RuIr2Co, thin (100)-oriented layer, about 8 Å thick ({110} on the underlying tetragonal axes) by PBEsol+DMFT → maximum PM-phase persistent d-shell moment 0.873 μ_B, highest instantaneous on-site magnetic moment of the d electrons 1.685 μ_B, effective mass enhancement 1.470
Ce2Ru2Al (space group Cmce), (110) surface, 10.1 Å film by HSEsol → electron work function 3.22 eV
ZrPtZnIn, thin (110)-oriented layer, about 9 Å thick, with Al for the outermost In by PBEsol → conduction band minimum below the vacuum level 4.40 eV
CoPtZn2(110) surface (space group Fm-3m, no. 225), 10.4 Å film by r²SCAN → mean nearest-neighbour distance 2.545 Å, film thickness measured between the outermost atomic centers 8.835 Å, shortest interatomic distance 2.526 Å
Ca3Cu2O5(010) surface (space group Immm, no. 71), 7.6 Å film by WC (remark: doubtful: the gap is so narrow that the bands may be crossed or inverted) → calculated lowest direct band-gap energy E_dir 0.020 eV
orthorhombic cobalt diselenide (space group Pnnm, no. 58), Mg-for-Co substitution (MgCo), 1 in 8 by PET-OMat-S (machine-learned potential) → substitutional energy -0.59 eV
Ca4MnHgO6 (space group C2/m, no. 12) by BLYP+U → largest atomic spin magnetic moment 4.582 μ_B
Ca2Ga2Al5 (space group P4/mmm, no. 123), Si-for-Ga substitution (SiGa), 1 in 8 by r²SCAN → lattice parameter along the a axis 4.176 Å, cell length c 10.14 Å, average nearest-neighbor distance at the 5-coordinate dopant site 2.574 Å, volumetric strain based on volume per atom -0.396 %
perovskite caesium calcium hydride (space group Pm-3m, no. 221), neutral Li interstitial (Li_i), 40-atom cell, from the pure elements by r2SCAN+D4 (remark: doubtful: it includes the strain energy of another functional's geometry) → E_f 1.21 eV
Cs3BiTe3 (space group R3m) by TASK → calculated VBM–CBM gap 1.89 eV
Co3AuSb12 (space group R-3), neutral Co vacancy, 32-atom cell by HSE06 → density of states within about 0.4 eV of the Fermi energy 0.263 states/eV per atom
WTi7Si5Ge3 (space group Pm, no. 6), neutral Si vacancy (VSi) (site 2 of 5), 32-atom cell by HSE06 → density of states within about 0.4 eV of the Fermi energy 0.466 states/eV per atom
MgV2O4 (space group Imma, no. 74), Se-for-O substitution (Se_O) (next to 2 Mg and 2 V), 1 in 16 by r2SCAN+D3(BJ) → density of states within about 0.4 eV of the Fermi energy 0.241 states/eV per atom, DOS spin polarization near EF 99.99 %, net spin magnetic moment per cell 16 μ_B, largest atomic spin magnetic moment 1.795 μ_B
Ti2Mo2S5Se3 (space group P3m1, no. 156), neutral Se vacancy (VSe) (site 1 of 3), 36-atom cell, from the pure elements by optPBE-vdW (remark: doubtful: it includes the strain energy of another functional's geometry) → E_f 2.70 eV
Zn4SSe2Te (space group I-4), neutral Se vacancy (site 1 of 2), 32-atom cell, from the pure elements by HSE06 (remark: doubtful: it includes the strain energy of another functional's geometry) → E_f 3.88 eV
Na2YScSe4 (space group P2/m, no. 10), neutral Y vacancy (VY), 32-atom cell by SCAN+rVV10 → net spin magnetic moment per cell 2.993 μ_B, largest atomic spin magnetic moment 0.341 μ_B
MnRhAs (space group P63mc, no. 186) by r²SCAN → density of states within about 0.2 eV of the Fermi energy 0.373 states/eV per atom, DOS spin polarization near EF 18.94 %, largest atomic spin magnetic moment 3.795 μ_B [observed: MnRhAs (P-62m): ordered moment = 3.55 μB (for Mn, roughly, at 6 K, by neutron diffraction)]
CrTiHfN3 (space group P3m1, no. 156) by r²SCAN (remark: not the ground state) → lattice parameter along the a axis 3.073 Å, cell length c 7.366 Å
Zn5HgS6 (space group P1) by r2SCAN+D3(BJ) → harmonic mean of the directional hole effective masses 0.494 m0, G_Hill 37.46 GPa, polycrystalline Young's modulus (Hill) 97.61 GPa, frequency of the highest optical mode at Γ in the computed cell 360.6 cm^-1, Voigt-Reuss-Hill Poisson ratio ν_VRH 0.303, isotropic aggregate VP 4.933 km/s
Nb2Sn3 (space group Cmce, no. 64) by HISS → density of states within about 0.4 eV of the Fermi energy 0.419 states/eV per atom
Si2CGe (space group Cm, no. 8) by HSE06 → density of states within about 0.4 eV of the Fermi energy 0.121 states/eV per atom
MgZn6Se5Te2 (space group R3m, no. 160), neutral Se vacancy (VSe) (site 1 of 5), 42-atom cell, from the pure elements by PBEsol → E_f 3.53 eV
CoCl3 (space group R-3), sheet, 2 layers by LDA (remark: doubtful) → effective mass of electrons 7.18 m0
Ni7In3(100) surface (space group C2/m, no. 12), 6.5 Å film by PBEsol → density of states within about 0.2 eV of the Fermi energy 1.150 states/eV per atom
Zr2MoAu (space group P4/mmm, no. 123) by SCAN+rVV10 → calculated VBM–CBM gap 0.00 eV
titanium disulphide (TiS2) (space group I4/m, no. 87), neutral S vacancy (VS) (site 1 of 2), 36-atom cell by r²SCAN → average displacement of first-nearest-neighbor atoms away from the defect site 0.366 Å, maximum host-atom displacement 0.412 Å
YAuCuSi2 (space group I-4m2), (100) surface, 10.1 Å film by HSE06 → electron work function 4.20 eV
TaRh2 (space group C2/m, no. 12) by r²SCAN → density of states within about 0.4 eV of the Fermi energy 1.030 states/eV per atom
Y4AsSe3 (space group Cmmm, no. 65), S-for-Se substitution (SSe) (site 1 of 2), 1 in 12 by PET-MAD-S 1.6 (machine-learned potential) → substitutional energy -0.34 eV
FeRh4ZnIn2 (space group P4/mmm, no. 123) by MACE-MPA-0 (machine-learned potential) → formation energy per atom -0.34 eV per atom
K2Ni3Se4(010) surface (space group Fddd, no. 70), 7.8 Å film by HISS (remark: doubtful: it includes the strain energy of another functional's geometry) → E_surf 1.05 J m⁻²
Cu4PdO8 (space group F-43m, no. 216) by PBEsol+SOC (remark: doubtful) → density of states within about 0.4 eV of the Fermi energy 1.083 states/eV per atom, largest atomic spin magnetic moment 0.000 μ_B